First-principles data

## Nb2CoAl3 (Cmmm)
DFT (LDA) results
volume: 14.5 Å³/atom

## SmAg2Ge2 (I4/mmm), +2% (001) biaxial strain
DFT-PBEsol results
volume: 20.3 Å³/atom

## WC-type NbN (P-6m2), pressure: 1.5 GPa
PET-MAD-S 1.6 (machine-learned potential) results
volume: 10.9 Å³/atom
experimental value: NbN (P-6m2) at ambient pressure: volume 10.44 Å³/atom (diffraction)

## UHg2 (P6/mmm)
DFT-PBEsol results
volume: 21.9 Å³/atom
experimental value: volume 23.00 Å³/atom (diffraction)